{"formula": "PtPd2Bi3", "sg": "R-3c", "xc": "PBEsol", "formation energy [eV/atom]": -0.30}
{"formula": "B2 NiAl", "sg": "Pm-3m", "case": "(110) surface, 18.2 Å film", "xc": "PBEsol", "mean distance to the nearest neighbour [Å]": 2.456, "distance between the film's outermost nuclei [Å]": 16.35, "shortest distance between two atoms [Å]": 2.390}
{"formula": "Y6Sc4InGaN12", "sg": "C2/m", "xc": "r2SCAN", "remark": "doubtful: the cell and its end members may not have kept one structure", "energy of mixing from Y3Sc2InN6 and Y3Sc2GaN6 in the P2/m structure [meV/atom]": 0.777}
{"formula": "TiTa₂Co₉", "sg": "P4/mmm, tetragonal", "xc": "r2SCAN", "density of states within about 0.4 eV of the Fermi level [states/eV per atom]": 0.898}
{"formula": "MoO2-type TcO₂", "xc": "PBEsol", "formation energy [eV/atom]": -1.62, "experimental value": "formation enthalpy -434.3 kJ/mol (298 K)"}
{"formula": "chalcopyrite ZnSiAs₂(110) surface", "case": "4.0 Å film", "xc": "PBEsol", "ionization potential [eV]": 5.53}
{"formula": "MoReS₄", "sg": "Pmma, orthorhombic", "xc": "PBE+D3(BJ)", "lattice constant a [Å]": 12.06, "lattice constant b [Å]": 3.110, "lattice constant c [Å]": 5.445}
{"formula": "CdZnSb₃I(010) surface", "sg": "Cc, monoclinic", "case": "15.0 Å film", "xc": "PBE", "electron affinity [eV]": 4.21}
{"formula": "Ni₃SO₆", "sg": "R3, rhombohedral", "xc": "PBE", "remark": "not the ground state", "calculated widest gap near the Fermi level [eV]": 0.469, "calculated gap between filled and empty levels [eV]": 0.469}
{"formula": "Al₂NP(100) surface", "sg": "P4̄m2, tetragonal", "case": "12.4 Å film", "xc": "r2SCAN", "mean distance to the nearest neighbour [Å]": 2.039, "distance between the film's outermost nuclei [Å]": 11.36, "shortest distance between two atoms [Å]": 1.870}
{"formula": "BeI2", "sg": "C2/c", "case": "Cu substituting for Be, 1 in 10", "xc": "optB88-vdW", "remark": "doubtful: it includes the strain energy of another functional's geometry", "substitution energy [eV]": 1.58}
{"formula": "LaY₃O₄I₄", "sg": "I4mm, tetragonal", "xc": "SevenNet-l3i5+D3(BJ) (machine-learned potential)", "bulk modulus [GPa]": 31}
{"formula": "HInO₂(100) surface", "sg": "Pmn2₁, orthorhombic", "case": "16.7 Å film", "xc": "PBE+D3", "calculated band gap [eV]": 1.51, "experimental value": "HInO2 (Pmn21): optical gap 3.7 eV (at an unstated temperature, by diffuse reflectance, on a powder)"}
{"formula": "LiCuS₂", "sg": "Pnnm, orthorhombic", "xc": "HSEsol", "calculated band gap [eV]": 0.88}
{"formula": "SnOS(001) surface", "sg": "P2₁3, cubic", "case": "5.7 Å film", "xc": "HSE06@PBE", "ionization potential [eV]": 6.77}
{"formula": "Hf₄ZrCN₄", "sg": "Imm2, orthorhombic", "xc": "r2SCAN", "volume [Å³/atom]": 11.8}
{"formula": "Sn₃Si₇C₂", "sg": "Cm, monoclinic", "xc": "r2SCAN", "mean distance from Sn to its nearest neighbour [Å]": 2.414}
{"formula": "Cd₂ZnS₃(112̄0) surface", "sg": "P3m1, trigonal", "case": "6.1 Å film", "xc": "PBEsol", "remark": "doubtful: it includes the strain energy of another functional's geometry", "surface energy [J/m2]": 0.44}
{"formula": "BiSc₃Se₂Te₄", "case": "nanosheet", "xc": "PBE", "remark": "doubtful", "electron affinity [eV]": 4.97}
{"formula": "WVS₃Se", "sg": "P3m1, trigonal", "case": "arsenic atom occupying a selenium lattice site, 1 in 4", "xc": "PBE+D3(BJ)", "density of states within about 0.4 eV of the Fermi level [states/eV per atom]": 0.482, "spin polarisation near the Fermi level [%]": -19.12, "net spin moment of the cell [μB]": 2.658, "largest spin moment on one atom [μB]": 0.586}
{"formula": "TaMoN₂", "sg": "P3̄m1, trigonal", "case": "neutral vacancy on the molybdenum sublattice, 36-atom cell, from the pure elements", "xc": "MACE-MPA-0 (machine-learned potential)", "formation energy [eV]": 0.38}
{"formula": "CdBeSeTe(112̄0) surface", "sg": "P3m1, trigonal", "case": "10.4 Å film", "xc": "PBE+D3(BJ)", "calculated smallest direct gap [eV]": 1.827}
{"formula": "AlScGaN3", "sg": "I4mm", "case": "(110) surface, 8.6 Å film", "xc": "PET-MAD-S 1.6 (machine-learned potential)", "surface energy [J/m2]": 1.17}
{"formula": "B2 RuGa", "sg": "Pm3̄m, cubic", "case": "neutral vacancy on the gallium sublattice, 32-atom cell, Ru-rich", "xc": "PBE", "formation energy [eV]": 2.50}
{"formula": "W₂MoSi₆", "sg": "Fmmm, orthorhombic", "xc": "rev-vdW-DF2", "remark": "doubtful: it includes the strain energy of another functional's geometry", "formation energy [eV/atom]": -0.31}
{"formula": "Pd", "case": "(001) film, about 10 Å thick", "xc": "PBE+SOC", "density of states within about 0.2 eV of the Fermi level [states/eV per atom]": 1.992}
{"formula": "Ga₂AsBi(112̄0) surface", "sg": "R3m, rhombohedral", "case": "8.5 Å film", "xc": "PBEsol", "mean distance to the nearest neighbour [Å]": 2.532, "distance between the film's outermost nuclei [Å]": 7.479, "shortest distance between two atoms [Å]": 2.462}
{"formula": "IrNi₃Ge₂Si₂", "sg": "Pm, monoclinic", "case": "arsenic atom occupying a silicon lattice site (6-fold site), 25% As", "xc": "PBE", "density of states within about 0.4 eV of the Fermi level [states/eV per atom]": 0.340}
{"formula": "ZrGeO4", "sg": "I41/a", "case": "(001) surface, 5.3 Å film", "xc": "PBE", "ionization potential [eV]": 7.37}
{"formula": "Ni2GeSi", "sg": "P21/m", "case": "(010) surface, 5.1 Å film", "xc": "optB86b-vdW", "remark": "doubtful: it includes the strain energy of another functional's geometry", "surface energy [J/m2]": 1.83}
{"formula": "WSiC₂(112̄0) surface", "sg": "R3m, rhombohedral", "case": "9.3 Å film", "xc": "PBE", "surface energy [J/m2]": 1.92}
{"formula": "Hf₂ZrS₃Se₃", "sg": "Cm, monoclinic", "case": "nanosheet, 1 layer", "xc": "HSE06@PBE", "calculated band gap [eV]": 1.56}